First-principles data

Task: estimate the r2SCAN+SOC result for Ta (space group Im-3m).
Answer: V/N 18.1 A^3/atom
Measurements on it find a volume of 18.06 Å³/atom (diffraction).

Task: estimate the SCAN+rVV10 result for LaSb$_2$O$_4$Cl (space group P4/mmm).
Answer: V/N 16.4 A^3/atom

Q: What does MACE-MPA-0 (machine-learned potential) give for AgPtZr$_6$ (space group Pm-3)?
A: The V/N is 20.7 A^3/atom.

Q: What does HSE06+D3(BJ) give for ordered AlI$_{0.5}$Br$_{0.5}$ (space group C2/m)?
A: The V/N is 34.6 A^3/atom.

Q: What does HSE12s+SOC give for Al$_5$Cu$_3$ (space group P2/m)?
A: The V/N is 14.5 A^3/atom.

Q: What does DFT-r2SCAN give for InAl2PAs2 (space group I-4m2)?
A: The V/N is 23.7 A^3/atom.

Task: estimate the DFT-PBEsol result for MgAuPtAl (space group F-43m).
Answer: V/N 15.5 A^3/atom

Task: estimate the DFT-r2SCAN result for AuLuF$_6$ (space group R-3) (remark: doubtful: it relaxed to a cell whose proportions differ from the given one's by over 8%).
Answer: V/N 15.8 A^3/atom

Task: estimate the DFT-r2SCAN result for HgLiFrS$_2$ (space group I-4m2).
Answer: V/N 26.7 A^3/atom

Q: What does rev-vdW-DF2 give for 1T-HfSe$_2$ (space group P-3m1) ([11-20] axis strained uniaxially by -1.5%)?
A: The V/N is 24.6 A^3/atom.

Q: What does DFT-r2SCAN give for ordered Ge$_{0.75}$Si$_{0.25}$ (space group P-4m2)?
A: The V/N is 22.0 A^3/atom.

Task: estimate the HISS result for Zn$_3$HfLi$_2$ (space group P4/mmm).
Answer: V/N 15.9 A^3/atom

Task: estimate the optB88-vdW result for ordered Cd$_{0.5}$Hg$_{0.5}$O (space group Pmmn).
Answer: V/N 14.2 A^3/atom
When Cd0.5Hg0.5O (C2/m) is measured, the volume is 15.04 Å³/atom (diffraction).

Task: estimate the rev-vdW-DF2 result for LiO$_2$Cl (space group Cmcm) (external pressure of 1 GPa).
Answer: V/N 13.5 A^3/atom
In the lab, LiO2Cl (P42/ncm) at ambient pressure shows a volume of 14.35 Å³/atom (293 K, diffraction).

Q: What does HSE12s give for CoCu2In2 (space group P3m1) (at 8 GPa) (remark: doubtful: the run may have ended in a false, metastable or unconverged electronic or spin state)?
A: The V/N is 16.4 A^3/atom.

Task: estimate the WC result for ZnRu$_2$La$_2$ (space group Immm).
Answer: V/N 20.9 A^3/atom